Simulation summary

O3 Sr2 Zn1 [Immm] by rigid-ion Morse (force field) => volume per atom 15.0 A^3/atom
Ga1 K2 O4 Y1 [P2/m] by MACE-MPA-0 (machine-learned potential) => volume per atom 14.7 A^3/atom
Ga1 K2 Se6 Tl1 [Cm] by r2SCAN meta-GGA => volume per atom 29.6 A^3/atom
B3 C1 W6 [Amm2] by HSE12 => volume per atom 11.3 A^3/atom
ScCuRhSi2 [F222] by BEEF-vdW => volume per atom 15.3 A^3/atom
Co4 Pt1 Sc5 [P4/mmm] by PET-OMat-S (machine-learned potential) => volume per atom 15.8 A^3/atom
O3 Sn1 Zn1 [R32] by r2SCAN+rVV10 => volume per atom 11.3 A^3/atom
Cl4 Pd1 Rb2 [P4/mmm] by AM05 => volume per atom 31.7 A^3/atom
NiCr2SnO6 [R3] by HISS => volume per atom 10.2 A^3/atom
zinc-blende ZnSe [F-43m] by WC => volume per atom 23.0 A^3/atom [observed: volume = 22.55 Å³/atom (diffraction)]
Hf1 P1 Si1 Zr1 [R3m] by LAK => volume per atom 19.6 A^3/atom
Hf3 S1 Se2 Te3 [P3m1], (0001) in-plane biaxial strain of -4.5% by r2SCAN+D3(BJ) => volume per atom 25.5 A^3/atom
chalcopyrite In$_{0.5}$Ga$_{0.5}$P [I$\bar{4}$2d] by DFT (PBEsol) => volume per atom 22.5 A^3/atom
Cu1 Sr2 [Fm$\bar{3}$m] by DFT (PBEsol) => volume per atom 35.0 A^3/atom
Ag1 Br3 Pb1 [Pm] by DFT (PBEsol) => volume per atom 35.7 A^3/atom
orthorhombic Bi$_{2}$Se$_{3}$ [Pnma] by r2SCAN+D3(BJ) => volume per atom 28.4 A^3/atom [observed: volume = 28.11 Å³/atom (diffraction)]
Br1 Cl1 Cu1 [P2$_{1}$/m] by rVV10 => volume per atom 23.7 A^3/atom
Ta4Cr [R-3m] by r2SCAN+rVV10 => volume per atom 16.6 A^3/atom
I1 Li1 [P$\bar{3}$m1] by HSE06+D3 => volume per atom 32.6 A^3/atom [observed: I1 Li1 (Fm-3m): volume = 27.00 Å³/atom (diffraction)]
tetragonal AgGaS$_{2}$, (001) in-plane biaxial strain of -1.5% by optB88-vdW => volume per atom 22.4 A^3/atom [observed: unstrained AgGaS2 (I-42d): volume = 21.30 Å³/atom (diffraction)]
Li3HfZr2Se6 [P-31m] by DFT (PBEsol) => volume per atom 19.3 A^3/atom
ordered Al$_{0.5}$In$_{0.5}$N [P$\bar{4}$m2] by PET-OMAD-S (machine-learned potential) => volume per atom 12.8 A^3/atom
Ga4 Na1 [I4/mmm] by DFT (PBEsol) => volume per atom 19.5 A^3/atom [observed: volume = 19.96 Å³/atom (diffraction)]
Cr1 Na2 S4 Ti1 [P2/m] by DFT (PBEsol) (remark: doubtful) => volume per atom 17.4 A^3/atom